According to r2SCAN meta-GGA, marcasite-type OsP2 (ε_[100] = +1%, uniaxial) (remark: without LO-TO splitting) has a top optical phonon of 535 cm-1.

According to GGA-PBEsol, CdZn3Te4 in P3m1 (+2.4% isotropic strain within the (0001) plane) (remark: without LO-TO splitting) has a top optical phonon of 189 cm-1.

At the r2SCAN meta-GGA level, SrMnO3 in P63/mmc (keeping the BaMnO3 lattice) (remark: without LO-TO splitting) shows a top optical phonon of 674 cm-1. Measurements on unstrained SrMnO3 (Pm-3m) find a highest zone-centre phonon of 508 cm⁻¹ (polycrystal, 95.8% dense, 80 K, Raman).

At the PBEsol+D3(BJ) level, zinc-blende InAs in F-43m (remark: without LO-TO splitting) shows a top optical phonon of 222 cm-1. In the lab, InAs (F-43m) shows a highest zone-centre phonon of 218.7 cm⁻¹ (zinc blende, 300 K, micro-Raman backscattering).

According to PET-MAD-S 1.6 (machine-learned potential), an isolated sheet of Si3H (in-plane strain: +2%, biaxial) (remark: without LO-TO splitting) has a top optical phonon of 2160 cm-1.

At the GFN1-xTB (tight binding) level, Nb2SSe3 in P3m1 (remark: without LO-TO splitting) shows a top optical phonon of 317 cm-1.

At the GGA-PBE level, 2H-SiC (+0.5% isotropic strain within the (0001) plane) (remark: without LO-TO splitting) shows a top optical phonon of 811 cm-1. Experimentally, unstrained SiC (3-layer polytype, F-43m) has a highest zone-centre phonon of 795 cm⁻¹ (Raman).

According to MACE-MPA-0 (machine-learned potential), IrCoGe2 in P21 (remark: without LO-TO splitting) has a top optical phonon of 276 cm-1.